DFT results

Na3SbTe3 [R3c] was studied in r2SCAN+rVV10, where its volume equals 30.7 Å³ per atom.
Within r2SCAN+U, CaCu3V4O12 [R-3] is found to have a net moment of 0.05 μB per atom.
Experiment gives IrTe2 (P-3m1) a density of 10.3 g/cm³ (X-ray density). Within rev-vdW-DF2, IrTe2 [P-3m1] is found to have a density of 10.08 g/cm³, an energy above competing phases of 25 meV/atom and a states at Fermi level of 0.61 per eV per atom.
SnGa2MoTa8 [Cccm] was studied in r2SCAN, intrinsic part, bands filled at 300 K, where its spin Hall conductivity in r2SCAN equals -836 ħ/e S/cm and its spin Hall conductivity in r2SCAN with the spin along its own flow equals 514 ħ/e S/cm.
Within r2SCAN+rVV10, MoCrSe2S2 [Pmc21] is found to have a calculated band gap of 0.62 eV.
Within r2SCAN, a (100) slab of Ti2La3Ge4N11 [P4] is found to have a surface energy of 1.88 J/m².
AgYTe2 [P-421m] was studied in r2SCAN, where its energy of formation equals -1.09 eV per atom.
Within HSE06, GaHg2CuS4 [I-42m] is found to have a calculated least direct gap of 1.11 eV, a calculated band gap with spin-orbit coupling of 1.09 eV, a density of 6.18 g/cm³ and an energy above competing phases of 19 meV/atom.
Within Meep, on r2SCAN+rVV10 with the gap of G₀W₀@r2SCAN, Hg2Mg2Te3I2 [I-4m2] (gap: G0W0, wavelength: 193, period: 100, width: 30, height: 150) is found to have a wire-grid extinction ratio at 193 nm of 31.9 dB and a wire-grid transmittance at 193 nm of 26 %.
Within the Bethe-Salpeter equation (on r2SCAN's bands), ErRb2Cl5 [Pnma] is found to have a binding energy of the lowest singlet exciton by the Bethe-Salpeter equation of 1.479 eV, a height of the lowest singlet exciton above the lowest triplet of 218.6 meV, a separation of the lowest singlet from the first that isn't dark of 6 meV and a height of the first bright exciton above the lowest singlet of 338 meV.
Experiment gives CaC2 (I4/mmm) a highest zone-centre phonon of 1858 cm⁻¹ (Raman). Within HSE06, CaC2 [I4/mmm] is found to have a highest vibration at Γ, without the longitudinal shift, in HSE06 of 1945 cm⁻¹, a strength of the strongest infrared line in HSE06 of 691 km/mol per formula unit, a strength per volume of all the infrared lines in HSE06 of 20.00 km/mol per Å³, a share of the strongest infrared line in the strength of all, in HSE06 of 72 % and a frequency of the strongest infrared line in HSE06 of 225 cm⁻¹.
WMoO6 [Pm] was studied in r2SCAN+rVV10, where its net moment equals 0.00 μB per atom.